DFT results

Crystal  Symmetry  Case  Functional  Remark  Result  observed
CoPt2Ni3Si6  P4mm  -  WC  doubtful: it includes the strain energy of another functional's geometry  ΔHf -0.5 eV per atom  -
TiVO4  P-421m  +0.5% biaxial strain in the (001) plane  PBE  -  magnetic moment 0.2 μB/atom  -
hexagonal CdTe  -  optimized starting from the Cmc2_1 phase  LDA  -  theoretical direct gap Eg,dir 0.438 eV  CdTe (P63mc): band gap = 1.47 eV (film, UV-Vis absorption)
Sc4AlBN6  P3m1  -  r²SCAN  -  harmonic average of the effective mass of holes over crystal directions 4.621 m₀  -
SnGeSi6  R3m  at 1 GPa  HSE06  -  theoretical electronic band gap 0.8 eV  -
RuTaNbO6  C2/m  -  LDA  -  theoretical electronic band gap 0.0 eV  -
NiAs-type MoN  -  -  PET-OMAD-S (machine-learned potential)  -  ΔHf -0.4 eV per atom  MoN (phase not stated): formation enthalpy = -17 kcal/mol, or -0.369 eV/atom
In2GaN2As  P3m1  +1% uniaxial strain along [0001]  PET-OMAD-S (machine-learned potential)  -  mean atomic volume 18 Å³/atom  -
CdSbS3  No. 12  -  PBE+D3(BJ)  -  ΔHf -0.3 eV per atom  -
ScN  No. 194  initial symmetry P-3m1  r²SCAN  -  DOS within ~0.2 eV of EF 0.037 states/eV per atom  -
Bi2YAlO6  P4/mmm  -  MACE-MPA-0 (machine-learned potential)  without LO-TO splitting  ω_max(Γ) 804 cm-1  -
YSc2Al3N6  No. 12  -  PBEsol  without LO-TO splitting  ω_max(Γ) 710 cm-1  -
ordered Ti2In0.5Al0.5N  No. 187  -  TPSS  -  DOS within ~0.2 eV of EF 0.494 states/eV per atom  -
ordered AlAs0.75Sb0.25  No. 160  (10-10) plane strained biaxially by +3.6%  PBE  -  theoretical electronic band gap 0.3 eV  -
BaZrO2Se  No. 123  under an applied pressure of 10 GPa  PET-MAD-S 1.6 (machine-learned potential)  -  frequency of the lowest Γ-point optical mode (negative values denote imaginary frequencies) -112.4 cm-1  -
ZrMoSeTe3  No. 156  -  rSCAN  doubtful: it includes the strain energy of another functional's geometry  ΔHf -0.7 eV per atom  -